Computed values

When unstrained NaAlSi (P4/nmm) is measured, the volume is 21.03 Å³/atom (diffraction). With LDA, we obtain for NaAlSi in #129 (+0.75% biaxial strain in the (001) plane) a mean atomic volume of 20 A^3/atom.
With PBE, we obtain for InGa in R-3m a mean atomic volume of 23 A^3/atom.
With LDA, we obtain for Sn2SeH2 in #12 a mean atomic volume of 19 A^3/atom.
With PBEsol, we obtain for TiMoN in I-4m2 (+1% uniaxial strain along [001]) a D(E) averaged from about 0.2 eV below to about 0.2 eV above EF of 0.579 states/eV per atom, an elastic strain energy of 0.762 meV atom⁻¹ and an applied uniaxial stress (σ > 0 for tension) of 1.976 GPa.
Calculations on ordered Ga0.5Al1.5BN3 in #156 with LDA yield a mh* (harmonic average over directions) of 0.714 m0.
With LDA, we obtain for PbCdS2 in #187 (remark: doubtful: it includes the strain energy of another functional's geometry) a heat of formation of -0.3 eV/atom.
With PBEsol, we obtain for SnSi2O6 in #21 a mean atomic volume of 16 A^3/atom.
With PBE, we obtain for ordered Al0.8In0.2N in #166 (remark: doubtful) a mh* (harmonic average over directions) of 0.644 m0.
With mBJ, we obtain for Pb3HfTi2O9 in #164 a mh* (harmonic average over directions) of 0.585 m0.
Calculations on ordered W0.75Mo0.25Se1.5Te0.5 in #156 with MACE-MPA-0+D3(BJ) (machine-learned potential) yield a mean atomic volume of 22 A^3/atom.
With r2SCAN, we obtain for MgTiCo6C2 in P4/mmm a GH of 108.3 GPa, a Young's modulus (Voigt–Reuss–Hill average) of 281.7 GPa, an elastic tensor component C11 of 437.5 GPa, an elastic tensor component C12 of 135.9 GPa, an elastic tensor component C13 of 144.2 GPa and an elastic tensor component C33 of 402.4 GPa.
Calculations on ordered Sc0.4In0.4Ga0.2N in #8 with r2SCAN yield a shortest Sc–X distance (X in the first shell) of 2.200 Å and a longest Sc–X distance (X = first-shell neighbor) of 2.351 Å.
When unstrained Ti2InN (P63/mmc) is measured, a = 3.074, c = 13.975 Å (powder XRD) and the density is 6.54 g/cm³ (theoretical density from lattice parameters). Calculations on Ti2InN in #194 (-2.25% uniaxial strain along [11-20]) with r2SCAN yield a unit-cell parameter c of 14.14 Å, a density of 6.577 g cm⁻³, a nearest-neighbor distance averaged over all atoms of 2.307 Å, a shortest Ti–X distance (X in the first shell) of 2.084 Å, a longest Ti–X distance (X = first-shell neighbor) of 2.108 Å and an avg. transverse strain εT of 0.518 %.
Calculations on B1 SiC (+3% biaxial strain in the (001) plane) with PET-OMat-S (machine-learned potential) yield an elastic strain energy of 19.24 meV atom⁻¹ and a mean in-plane stress σ∥ (positive = tensile) of 10.86 GPa.
Calculations on Sb3GaP4 in #8 (on the lattice of In3GaP4) with HSE06 yield a calculated energy band gap of 0.0 eV.
With PET-OMAD-S (machine-learned potential), we obtain for ordered In1.5Ga0.5O3 in #146 (-1% biaxial strain in the (0001) plane) an elastic strain energy of 2.269 meV atom⁻¹ and a mean in-plane stress σ∥ (positive = tensile) of -3.094 GPa.